Computed values

Calculations on the (100) surface of FeCo3Pd3 (Imm2) (5.3 Å film) with LDA yield a total magnetic moment per atom of 1.35 μ_B/atom.
With LDA, we obtain for thallium-site cadmium in Li₂TlI₃ (P-4m2, No. 115) (1 in 4) (remark: doubtful) a net μ_spin per cell of 0.000 μ_B and a largest atomic spin magnetic moment of 0.000 μ_B.
With HSE06, we obtain for oxygen-site nitrogen (1-fold site) in a sheet of CuSO₄ (1 in 16) (remark: not the ground state) a calculated maximum bandgap in the neighbourhood of the Fermi energy of 2.869 eV, a calculated energy of the lowest unoccupied state relative to the highest occupied state of 1.305 eV, a net μ_spin per cell of 3 μ_B and a largest atomic spin magnetic moment of 0.737 μ_B.
With MACE-MPA-0 (machine-learned potential), we obtain for a neutral nitrogen monovacancy (5-fold site) in Hf₃Zr₃TaN₈ (R-3m, No. 166) (30-atom cell, from the pure elements) an energy of formation of 3.32 eV.
Calculations on EuRhAl4Si2 (P4/mmm) with PBEsol yield a total magnetic moment per atom of 0.85 μ_B/atom. Experimentally, it has a saturation moment per atom of 0.875 μB (tetragonal ordered KCu4S3-type, single crystal, 1.8 K, isothermal magnetization).
Calculations on zinc-site aluminum in Sc₄AgZn₂In (R-3m, No. 166) (1 in 8) with HSE06 (remark: doubtful: it includes the strain energy of another functional's geometry) yield a ΔE_sub of -0.18 eV.
With r²SCAN, we obtain for Ga substituting for Sn in PdNiCuSn (I-4m2) (1 in 8) an electronic density of states near the Fermi level (within about 0.4 eV) of 0.402 states/eV per atom.
Calculations on the (100) surface of ScZn2Ga2 (I4/mmm) (5.9 Å film) with PBEsol (remark: doubtful) yield an electronic density of states near the Fermi level (within about 0.2 eV) of 0.860 states/eV per atom.
Calculations on hafnium-site tungsten (3-fold site) in Sc₂Hf₃N₄ (P-3m1, No. 164) (1 in 12) with r²SCAN yield an electronic density of states near the Fermi level (within about 0.4 eV) of 0.256 states/eV per atom.
With rev-vdW-DF2, we obtain for a neutral S-on-Hf antisite in HfZrS3Te (P-3m1) (36-atom cell, from the pure elements) (remark: doubtful: it includes the strain energy of another functional's geometry) an energy of formation of 6.50 eV.
With PBEsol, we obtain for a slab model of the (001) surface of ScTiSi (about 7 Å thick (on the ordered crystal's own axes), with Y for the outermost Sc) an average nearest-neighbor distance of 2.707 Å, a vertical height h between the lowest and highest atoms of 5.316 Å and a first-neighbor distance from a substitutional site to the film's host atoms of 2.841 Å.
With HSE06, we obtain for the ScCoGe (10-10) surface (P-62m, No. 189) (16.5 Å film) (remark: doubtful: it includes the strain energy of another functional's geometry) a γ_surf of 2.24 J/m².
With r²SCAN, we obtain for Na₂ThF₆ (P-31m, No. 162) a formation energy from the elements of -3.77 eV atom⁻¹.
With r²SCAN, we obtain for the Ru₂PtCuAl₂ (110) surface (P4/mmm, No. 123) (8.5 Å film) an electron work function of 4.81 eV.
With r2SCAN+SOC, we obtain for a neutral Ga vacancy (site 3 of 4) in La2AgGa10 (C2/m) (26-atom cell) an electronic density of states near the Fermi level (within about 0.4 eV) of 0.315 states/eV per atom.
Calculations on Ti₃CrRu₄ (P4/mmm, No. 123) with PBEsol yield a formation energy from the elements of -0.48 eV atom⁻¹.
With SevenNet-0 (machine-learned potential), we obtain for the Fe₅Pt₅Pd₂ (100) surface (C2/m, No. 12) (6.0 Å film) a γ_surf of 1.81 J/m².
Calculations on V3Mo2Pd (P4/mmm) with r²SCAN yield a length of lattice vector a of 3.078 Å and a length of lattice vector c of 9.083 Å.
With r²SCAN, we obtain for Mg substituting for Cr in NiCr2Te4 (I41/amd) (1 in 8) (remark: doubtful) an electronic density of states near the Fermi level (within about 0.4 eV) of 0.499 states/eV per atom, a spin polarization near EF of 39.21 %, a net μ_spin per cell of 14.98 μ_B and a largest atomic spin magnetic moment of 3.220 μ_B.
Calculations on Zn substituting for Al in Zr3AlC2 MAX phase (P63/mmc) (1 in 6) with r2SCAN+D3(BJ)-ATM yield an electronic density of states near the Fermi level (within about 0.4 eV) of 0.333 states/eV per atom.
With PBEsol, we obtain for Ca substituting for K in K2AuBr4 (P4/mmm) (1 in 8) an electronic density of states near the Fermi level (within about 0.4 eV) of 0.259 states/eV per atom.
With HSE06, we obtain for chlorine-site selenium in Fr₂SiCl₆ (Fm-3m, No. 225) (1 in 24) a net μ_spin per cell of 1 μ_B and a largest atomic spin magnetic moment of 0.534 μ_B.
With HSE06, we obtain for a neutral Ga interstitial in InCrGaF6 (C2) (27-atom cell, from the pure elements) an energy of formation of 1.96 eV.
With r²SCAN, we obtain for a neutral Cs interstitial in Cs2IrPdO6 (P-3m1) (30-atom cell, from the pure elements) (remark: not the ground state) an energy of formation of 0.07 eV.